Calculated properties

NaLi3Ge2 (P63/mmc) was studied in r2SCAN with spin-orbit coupling, where its r²SCAN bandgap E$_g$ with SOC equals 0.00 eV.
Within r2SCAN meta-GGA, RbY2CuS4 (Cmcm) is found to have an off-diagonal share of κ$_{lat}$ at 300 K with the r2SCAN meta-GGA of 5 %, a κ$_L$ anisotropy (max/min) at 300 K from the r²SCAN phonon BTE of 1.83, a lowest directional κ$_L$ at 300 K (r2SCAN, phonon BTE) of 2.42 W/mK, an average frequency-normalised phonon broadening at 300 K at the r2SCAN level of 1.9 %, a largest principal value of the r2SCAN BTE lattice thermal conductivity tensor at 300 K of 4.43 W/mK and a phonon mean free path at 50% cumulative lattice thermal conductivity at 300 K (BTE, r2SCAN) of 38.1 nm.
Ir1 La1 P1 (No. 109) was studied in DFT (PBEsol), where its electron-phonon-coupling-weighted log-average phonon energy equals 12.0 meV, its intrinsic London penetration depth equals 87 nm, its ξ$_{clean}$ equals 44 nm, its superconducting gap anisotropy on the Fermi surface equals 38 % and its product λ⟨ω²⟩ of EPC constant and mean square phonon frequency equals 240 meV².
Ge1 Li1 Ru1 Ti1 (No. 216) was studied in r2SCAN meta-GGA, where its mass per unit volume equals 6.93 g/cm^3, its energy relative to competing phases equals 125 meV per atom, its atomization energy per atom equals 4.63 eV atom⁻¹ and its density of states at the Fermi energy equals 0.71 per eV per atom.
When LaAgSiS4 (Ama2) is measured, the band gap is 2.62 eV (powder, diffuse reflectance). Within HSE06 hybrid DFT, LaAgSiS4 (Ama2) is found to have a theoretical E$_g$^dir of 2.64 eV.
In the lab, BaTiO3 (Pm-3m) shows a band gap of 3.41 eV (thermal gap from high-temperature equilibrium conductivity (above 600 C), conductivity minimum vs PO2). Within HSE06 hybrid DFT, cubic BaTiO3 (Pm-3m) is found to have a theoretical band gap of 3.25 eV.
Within DFT (PBEsol), Ag3 Ca2 Pb3 Y1 (No. 187) is found to have a current spin polarization P (majority minus minority) of 0.0 %.
As2 Rb2 Zr1 (No. 72) was studied in HSE06 with spin-orbit coupling, where its HSE06 lowest direct band gap minus fundamental band gap, both including spin–orbit coupling equals 0.00 eV.
Cl2 K4 S1 (No. 166) was studied in HSE06 hybrid DFT, where its theoretical band gap equals 3.58 eV.
Within r2SCAN meta-GGA, F6 Mg2 Na1 Tl1 (No. 146) is found to have a total magnetic moment per atom of 0.00 μB per atom.
Within DFT (PBEsol), Tb2Cd3Si3O12 (Ia-3d) (remark: without LO-TO splitting) is found to have a highest phonon wavenumber at q = 0 (without LO–TO splitting) of 947 1/cm.
Within r2SCAN+rVV10, F6 H3 N1 (No. 1) is found to have a mass per unit volume of 1.95 g/cm^3, an energy relative to competing phases of 17 meV per atom and an atomization energy per atom of 2.93 eV atom⁻¹.